Computed values

formula	symmetry	method	remark	result	expt.
YGaGe	P3m1	the RPA on formation and cohesion (on PBEsol's orbitals)	-	ACFDT-RPA formation energy -0.71 eV atom⁻¹; cohesive energy E_coh from ACFDT-RPA 4.16 eV atom⁻¹	-
L21 ScNi2Al	-	the RPA on formation and cohesion (on PBEsol's orbitals)	-	ACFDT-RPA formation energy -0.61 eV atom⁻¹	-
BaPtSn3	I4mm	the RPA on formation and cohesion (on PBEsol's orbitals)	from white Sn	ACFDT-RPA formation energy -0.76 eV atom⁻¹	-
Li9Ge2	P-1	the RPA on formation and cohesion (on PBEsol's orbitals)	-	ACFDT-RPA formation energy -0.28 eV atom⁻¹; cohesive energy E_coh from ACFDT-RPA 2.15 eV atom⁻¹	-
WC-type NbN	P-6m2	the RPA on formation and cohesion (on PBE's orbitals)	-	ACFDT-RPA formation energy -1.22 eV atom⁻¹; cohesive energy E_coh from ACFDT-RPA 7.02 eV atom⁻¹	NbN (NaCl type, Fm-3m): cohesive energy 7.405 eV per atom; NbN (phase not stated): formation enthalpy -235.9 kJ/mol, or -1.222 eV/atom (298 K)
Ca3BN3	P4/mmm	the RPA on formation and cohesion (on PBEsol's orbitals)	-	ACFDT-RPA formation energy -1.14 eV atom⁻¹; cohesive energy E_coh from ACFDT-RPA 4.63 eV atom⁻¹	-
Sc2Au2In	P4/mbm	the RPA on formation and cohesion (on PBEsol's orbitals)	from fcc In	ACFDT-RPA formation energy -0.77 eV atom⁻¹	-
NaN2	P4/mmm	the RPA on formation and cohesion (on PBE's orbitals)	-	ACFDT-RPA formation energy 0.01 eV atom⁻¹; cohesive energy E_coh from ACFDT-RPA 3.54 eV atom⁻¹	-
BaB4O7	R32	the RPA on formation and cohesion (on PBEsol's orbitals)	-	ACFDT-RPA formation energy -2.68 eV atom⁻¹; cohesive energy E_coh from ACFDT-RPA 6.06 eV atom⁻¹	-
Sr2Ge (distrontium germanide)	Fm-3m	the RPA on formation and cohesion (on PBEsol's orbitals)	-	ACFDT-RPA formation energy -0.57 eV atom⁻¹; cohesive energy E_coh from ACFDT-RPA 2.79 eV atom⁻¹	-
L12 ZrRh3	-	the RPA on formation and cohesion (on PBEsol's orbitals)	from hcp Zr	ACFDT-RPA formation energy -0.70 eV atom⁻¹	-
CsIO3 (caesium iodate)	R3m	the RPA on formation and cohesion (on PBEsol's orbitals)	-	ACFDT-RPA formation energy -1.02 eV atom⁻¹; cohesive energy E_coh from ACFDT-RPA 2.80 eV atom⁻¹	CsIO3 (phase not stated): formation enthalpy -526.3 kJ/mol (298 K)
ScNi2Sn	P6_3/mmc	the RPA on formation and cohesion (on PBEsol's orbitals)	from white Sn	ACFDT-RPA formation energy -0.57 eV atom⁻¹	-
MgBe2Nb2S6	Pm	the RPA on formation and cohesion (on PBEsol's orbitals)	-	ACFDT-RPA formation energy -1.34 eV atom⁻¹	-
B2 NiGa	Pm-3m	the RPA on formation and cohesion (on PBEsol's orbitals)	-	ACFDT-RPA formation energy -0.38 eV atom⁻¹	formation enthalpy -89.81 kJ/mol (powder, 298 K, direct synthesis calorimetry)
Ca3AsN	Pm-3m	the RPA on formation and cohesion (on PBEsol's orbitals)	-	ACFDT-RPA formation energy -1.16 eV atom⁻¹; cohesive energy E_coh from ACFDT-RPA 3.60 eV atom⁻¹	-